With r2SCAN+D3(BJ), we obtain for C2F6O3 (P-1) (at a pressure of 4.5 GPa) a cell volume per atom of 9.9 Å^3/atom. In the lab, C2F6O3 (P-1) at ambient pressure shows a volume of 12.73 Å³/atom (diffraction).